Tm (thulium) in Fm-3m, #225 by PBEsol → atomic volume 31.5 Å^3/atom; vs experimental value: Tm (P63/mmc): volume = 30.27 Å³/atom (diffraction)
Sn₃RuLa in I4mm, #107 by PBEsol → mean density of states in a window of roughly ±0.4 eV centred on E_F 0.441 states/eV per atom
KPtF₆ (potassium hexafluoroplatinate(V)), (11-20)-oriented slab, about 7 Å thick, with N for the outermost F by r2SCAN → mean density of states in a window of roughly ±0.2 eV centred on E_F 0.413 states/eV per atom
RhLaC₂ in P4₁, #76, neutral vacant rhodium site (VRh), 32-atom cell, from the pure elements by HSE06 (remark: doubtful: it includes the strain energy of another functional's geometry) → E_f 2.54 eV
Zr₆C₄NO in C2/m, #12 by MACE-MPA-0 (machine-learned potential) → E_form -1.38 eV/atom
CaSr₄S₅ in I4/mmm, #139, (100) surface plane, 4.2 Å film by HISS → calculated smallest direct gap 3.941 eV
GaZn₂Rh in P6₃/mmc, #194, (0001) surface plane, 11.9 Å film by TM → calculated electronic band gap 0.00 eV
Ba4Bi2O in I4mm, (100) surface, 10.4 Å film by SevenNet-0 (machine-learned potential) → E_surf 0.32 J m-2
Rb₅H₃Cl₂ in C2/m, #12, (010) surface plane, 4.3 Å film by HSE06 (remark: doubtful: the cells may differ in a second way, such as a distortion that only some of them made, so their differences needn't come from the stated change) → E_vac − E_CBM 0.73 eV
V₂Sc₂O₇ in C2/m, #12, (010) surface plane, 4.4 Å film by r2SCAN → E_vac − E_CBM 2.69 eV
In₄AuCu in I422, #97 by r2SCAN → mass per unit volume 9.529 g/cm^3, average nearest-neighbour interatomic distance 2.842 Å, mean interatomic distance between gold and its 10 nearest neighbouring atoms 2.865 Å, mean interatomic distance between copper and its 10 nearest neighbouring atoms 2.865 Å
Sn2Si4CGe5 in R3, Sb substituting for Sn (next to 4 Ge), 12.5% Sb by HSEsol → mean density of states in a window of roughly ±0.4 eV centred on E_F 0.154 states/eV per atom
Pd₄SrSi₄, (100)-oriented slab, about 8 Å thick (on the ordered crystal's own axes), with Ni for the outermost Pd by HSE06 → mean density of states in a window of roughly ±0.2 eV centred on E_F 0.171 states/eV per atom
Zn₂PtTa in P4mm, #99 by r2SCAN → length of lattice vector a 2.857 Å, length of lattice vector c 7.327 Å, mass per unit volume 14.07 g/cm^3, average nearest-neighbour interatomic distance 2.683 Å, shortest interatomic contact 2.638 Å
InGa4BP6 in P3m1, neutral Ga-on-In antisite, 48-atom cell, from the pure elements by r2SCAN+rVV10 → E_f -0.74 eV
ZnSr₂Sb₂ in Cmc2₁, #36, (100) surface plane, 4.6 Å film by HSE06 → E_vac − E_CBM 1.58 eV
InZnRbAs₂ in C2/m, #12, cadmium dopant on a zinc site (CdZn), 1 in 6 by PBEsol → substitution energy 0.18 eV
Fr2Li2ZnHgSe4 in C222 by PET-MAD-S 1.6 (machine-learned potential) → bulk modulus B_0 25 GPa
ZrHf₄Se₁₀ in C2/m, #12 by r2SCAN+D3(BJ) → direction-averaged hole mass m_h (harmonic mean) 0.549 m_e
Zn₂Hg₄CdTe₇ in Imm2, #44, bismuth dopant on a tellurium site (BiTe) (site 3 of 7), 1 in 14 by r2SCAN → length of lattice vector a 4.501 Å, lattice parameter b 4.510 Å, length of lattice vector c 46.14 Å, ⟨d_NN⟩ (dopant site, 4-fold coordination) 2.848 Å, ΔV/V (per-atom volumes) 0.270 %
Y2Rh2Au in P4/mbm, (100) surface, 7.1 Å film by WC → mean density of states in a window of roughly ±0.2 eV centred on E_F 0.633 states/eV per atom
Ti₂Sr₂O₅ in P4/mmm, #123, neutral carbon interstitial defect (Cᵢ), 36-atom cell, from the pure elements by PET-MAD-S 1.6 (machine-learned potential) → E_f 0.57 eV
BiGa₄In, (11-20)-oriented slab, about 7 Å thick, with Sn for the outermost Ga by PBEsol (remark: doubtful) → mean density of states in a window of roughly ±0.2 eV centred on E_F 0.549 states/eV per atom
Al₄InAsSb₄ in R3m, #160, neutral antisite aluminum on the arsenic sublattice (AlAs), 70-atom cell by PBEsol0 (remark: doubtful: the k-mesh, or the interpolation on it, may be too coarse) → calculated widest gap in the density of states around E_F 0.787 eV, calculated energy gap between occupied and unoccupied states 0.787 eV, total magnetization of the cell 2 Bohr magnetons
Hg₄ZnMgSe₆ in Cm, #8 by N12 → G_H 16.80 GPa, modulus of elasticity (Hill average) 45.14 GPa, maximum zone-centre vibrational frequency of the computational cell 274.9 cm^-1, alloy formation enthalpy from the Imm2 parent compounds MgHg₂Se₃ and ZnHg₂Se₃ 0.912 meV/atom, ν_VRH 0.344, aggregate compressional wave velocity V_P 3.208 km s⁻¹
W₈Nb₃Ta in Cm, #8 by r2SCAN → bulk modulus B_0 270 GPa
InNbO₄ (indium niobate) in P2/c, #13 by PBEsol → total (electronic + ionic) dielectric constant 20.4
AuUCsSe₃ in Cmcm, #63, (110) surface plane, 8.0 Å film by PBEsol → mean density of states in a window of roughly ±0.2 eV centred on E_F 0.936 states/eV per atom, spin polarisation in the vicinity of the Fermi level 100 %, largest single-site spin moment (m_max) 1.867 Bohr magnetons
rock-salt InSe in Fm-3m by rSCAN → mean density of states in a window of roughly ±0.4 eV centred on E_F 0.424 states/eV per atom
ZnHg₃Se₂Te₂ in R3m, #160, (11-20) surface plane, 4.4 Å film by GAM (remark: doubtful: it includes the strain energy of another functional's geometry) → E_surf 0.02 J m-2
PtSi₂ in Pnnm, #58 by GAM → atomic volume 15.5 Å^3/atom
InAuNi₄ in F-43m, #216, neutral vacant indium site (VIn), 24-atom cell, from the pure elements by HSE06 (remark: not the ground state; doubtful: it includes the strain energy of another functional's geometry) → E_f 2.53 eV